At the PBEsol level, B27 TiSi(001) surface (7.4 Å thick film) shows a WF of 4.12 eV.
At the PET-OMAD-S (machine-learned potential) level, Cu1 Zn3(0001) surface (space group P6_3/mmc) (4.3 Å thick film) shows a surface energy per unit area of 1.04 J/m².
According to PBE, substitutional indium on the tin site (In_Sn) in a sheet of O2 Sn1 (with 25% indium) has a net spin magnetic moment per cell of 1 μB and a maximum site-projected spin moment of 0.091 μB.
According to PBEsol, Al1 Ga1 N2(100) surface (space group Pca2_1) (11.0 Å thick film) has an ionization energy of 5.78 eV.
At the PBE level, a freestanding sheet of H1 Si3 (fluorine replacing the outermost hydrogen) shows an ionization energy of 6.64 eV.
According to PBE, rock-salt InN (space group Fm-3m) has a V/N of 13.3 A^3/atom. Measurements on InN (P63mc) find a volume of 15.39 Å³/atom (diffraction).
According to MACE-MPA-0 (machine-learned potential), Se1 Ta1 Te3 W1 (space group Pm) has a ΔEf of -0.35 eV per atom.
According to PBEsol, Cd4HgSSe4 (space group R3m) has a c44 of 13.16 GPa, a VRH Poisson's ratio of 0.372, a longitudinal acoustic velocity (polycrystalline average) of 3.504 km/s, an aggregate shear-wave velocity VS of 1.584 km/s and a Debye temperature from elastic wave velocities of 175.8 K.
At the PW91 level, a neutral tin vacancy (V_Sn) in cubic BaSnO3 (space group Pm-3m) (vs. pure elements, 40 atoms/cell) (remark: doubtful: it includes the strain energy of another functional's geometry) shows a formation energy E_f of 9.23 eV.
According to RPBE, a neutral Y vacancy (site 1 of 2) in Y2TaNbO8 (space group C2) (24-atom cell) has a net spin magnetic moment per cell of 3 μB and a maximum site-projected spin moment of 0.363 μB.
According to PBEsol, Al1 Bi3 Ga2 (space group I-4m2) has a ΔEf of 0.05 eV per atom.
At the PET-OMat-S (machine-learned potential) level, Hf2 Se6 V1 (space group C2/m) (remark: doubtful: it includes the strain energy of another functional's geometry) shows a ΔEf of -1.06 eV per atom.
At the HSE03 level, Al1 H3 (space group Pnnm) shows a theoretical band-gap energy of 4.01 eV. Experimentally, Al1 H3 (R-3c) has an optical gap of 3.72 eV (powder, UV-vis diffuse reflectance absorption edge).
At the r2SCAN+D3(BJ) level, C substituting for N (next to 4 In, 1 Sc and 1 Y) in YScInN3 (space group I4mm) (1 in 15) shows a net spin magnetic moment per cell of 1 μB and a maximum site-projected spin moment of 0.518 μB.
At the PBE level, cubic InP(110) surface (space group F-43m) (6.3 Å thick film) shows a surface energy per unit area of 0.64 J/m². In experiments on it, the surface energy is 0.86 J/m² ((110) face, fracture surface energy).
At the PET-OMat-S (machine-learned potential) level, the (010) surface of Ni2GeSi (space group Pmc21) (11.2 Å film) shows a surface energy per unit area of 1.80 J/m².